First-principles data

formula; space group; system; theory; remark; formation energy [eV per atom]; lab value
WP; #187; -; DFT-PBEsol; -; -0.5; -
In2GaPAs2; #156; -; MACE-MPA-0 (machine-learned potential); -; -0.3; -
ordered MnSi0.5Ge0.5; #4; -; DFT-PBEsol; -; -0.3; -
Mg2Zn2S3Se; #156; -; DFT-PBEsol; -; -1.1; -
BaSr3Sc2Nb2O12; #99; -; DFT-PBE; -; -3.1; -
ordered Ta0.75Nb0.25N; #6; -; DFT-PBEsol; doubtful: it includes the strain energy of another functional's geometry; -0.9; -
Al5GaN4As2; #157; -; DFT (LDA); -; -0.8; -
gamma-Nb4N3; -; -; PET-OMAD-S (machine-learned potential); -; -1.2; -
SnSe2; #227; -; SevenNet-l3i5 (machine-learned potential); -; -0.3; SnSe2 (P-3m1): formation enthalpy = -124.7 kJ/mol (298 K)
Ga3As2Sb; #119; -; PBE+D3(BJ); doubtful: it includes the strain energy of another functional's geometry; -0.2; -
ordered Hf0.5Ti0.5O2; #31; -; DFT-PBEsol; doubtful: it includes the strain energy of another functional's geometry; -3.3; HfTiO4 (orthorhombic alpha-PbO2 type, disordered, Pbcn): formation enthalpy = -2034 kJ/mol (powder, 298 K, oxide-melt solution calorimetry with tabulated oxide enthalpies)
InScAlGaO6; #146; -; revPBE; doubtful: it includes the strain energy of another functional's geometry; -2.3; -
ordered GaTe0.5Se0.5; #156; ultrathin sheet, 1L; PBE+D3(BJ); -; -0.4; -
1T-TiSSe; -; ultrathin sheet, 1L; PET-OMAD-S (machine-learned potential); doubtful: it includes the strain energy of another functional's geometry; -1.2; -
Hf2CSi; #26; -; DFT-PBEsol; -; -0.4; -
rock salt PbSe; -; -; DFT (LDA); doubtful: it includes the strain energy of another functional's geometry; -0.5; formation enthalpy = -99.26 kJ/mol (powder, oxide-melt solution calorimetry)